Simulation summary

anti-CdI2-type Ta2C ((11-20)-plane biaxial strain: +1.6%) was studied in HSE06 hybrid DFT, where its volume equals 14.0 Å³/atom. As measured, unstrained Ta2C (P-3m1) has a volume of 13.77 Å³/atom (293 K, diffraction).

trigonal Sn3Ni2 (P-3m1, trigonal) was studied in GGA-PBEsol, where its volume equals 18.5 Å³/atom.

Within r2SCAN meta-GGA, tetragonal ZnSiN2 (I-42d, tetragonal) ((110)-plane biaxial strain: -1%) is found to have a volume of 10.1 Å³/atom.

Within r2SCAN meta-GGA, MgHgS2 (P3m1) is found to have a volume of 24.3 Å³/atom.

orthorhombic SnCa2Se2S2 (Pbam, orthorhombic) was studied in vdW-DF-cx, where its volume equals 24.0 Å³/atom.

orthorhombic HfCuInSe3 (Cmcm, orthorhombic) was studied in PET-OMAD-S (machine-learned potential), where its volume equals 22.0 Å³/atom.

Within HSE06 hybrid DFT, cubic AlCoIrZr (F-43m, cubic) ((001)-plane biaxial strain: +1.2%) is found to have a volume of 15.4 Å³/atom.

Within HSE12, cubic MoGe (P213, cubic) is found to have a volume of 15.1 Å³/atom.

Within r2SCAN meta-GGA, In5N4P (R3m) (at 5 GPa) is found to have a volume of 16.7 Å³/atom.

trigonal BiMg4 (P-3m1, trigonal) was studied in BEEF-vdW, where its volume equals 25.5 Å³/atom.

tetragonal ordered Zn0.5Cd0.5Te (P-4m2, tetragonal) (3/3 superlattice) was studied in GGA-PBEsol, where its volume equals 30.9 Å³/atom.

trigonal ZnCdMnO3 (P-3m1, trigonal) was studied in SevenNet-l3i5 (machine-learned potential) (remark: not the ground state), where its volume equals 11.7 Å³/atom.

Within r2SCAN meta-GGA, tetragonal Ta2CaO6 (P4/mmm, tetragonal) is found to have a volume of 13.4 Å³/atom. Experimentally, Ta2CaO6 (Pnma) has a volume of 12.41 Å³/atom (diffraction).

B2 AlCo was studied in EAM (force field), where its volume equals 13.1 Å³/atom.

KSnO3 (P4mm) was studied in r2SCAN-L, where its volume equals 16.6 Å³/atom.

cubic TaSi (P213, cubic) was studied in r2SCAN meta-GGA, where its volume equals 15.8 Å³/atom.

Within CHGNet 0.3.0 (machine-learned potential), scheelite WCaO4 is found to have a volume of 13.6 Å³/atom. In experiments on it, the volume is 13.03 Å³/atom (diffraction).

Within SCAN+rVV10, Li2InGaS4 (I-4) is found to have a volume of 20.9 Å³/atom.

Within PET-OMat-S (machine-learned potential), trigonal ordered Sn0.375Ge0.25Si0.375 (P3m1, trigonal) is found to have a volume of 26.8 Å³/atom.

Within r2SCAN+SOC, orthorhombic PtZr2Ti (Ama2, orthorhombic) is found to have a volume of 18.7 Å³/atom.

Within BLYP+D3(BJ), tetragonal Ga4BSb5 (I-4m2, tetragonal) is found to have a volume of 26.9 Å³/atom.

rhombohedral ZnSnSbBi (R3m, rhombohedral) was studied in DFT-LDA, where its volume equals 31.4 Å³/atom.

rhombohedral ordered Cs0.5K0.5Se3At (R3, rhombohedral) was studied in GGA-PBEsol, where its volume equals 46.1 Å³/atom.

Within MACE-MPA-0 (machine-learned potential), rhombohedral Al3YO6 (R-3, rhombohedral) is found to have a volume of 10.8 Å³/atom.

rhombohedral Ag3CuScMg (R3m, rhombohedral) was studied in PET-OMat-S (machine-learned potential), where its volume equals 18.4 Å³/atom.

Within GGA-PBEsol, monoclinic SnZn2SeS3 (Cm, monoclinic) is found to have a volume of 22.6 Å³/atom.

trigonal ordered Sr0.5Ca0.5AuAl (P-3m1, trigonal) was studied in SevenNet-0 (machine-learned potential), where its volume equals 24.3 Å³/atom.

Within HSE06 hybrid DFT, Ni4In5Sn3 (P-43m) is found to have a volume of 19.5 Å³/atom.

Hf2In2N (R-3m) was studied in GGA-PBEsol, where its volume equals 18.2 Å³/atom.

cubic IrPtSi (F-43m, cubic) was studied in DFT-LDA, where its volume equals 14.7 Å³/atom.

cubic LiNiRhSc (F-43m, cubic) was studied in vdW-DF-cx, where its volume equals 13.9 Å³/atom.

Within r2SCAN meta-GGA, monoclinic Ti3Ba2O8 (C2/m, monoclinic) is found to have a volume of 14.4 Å³/atom.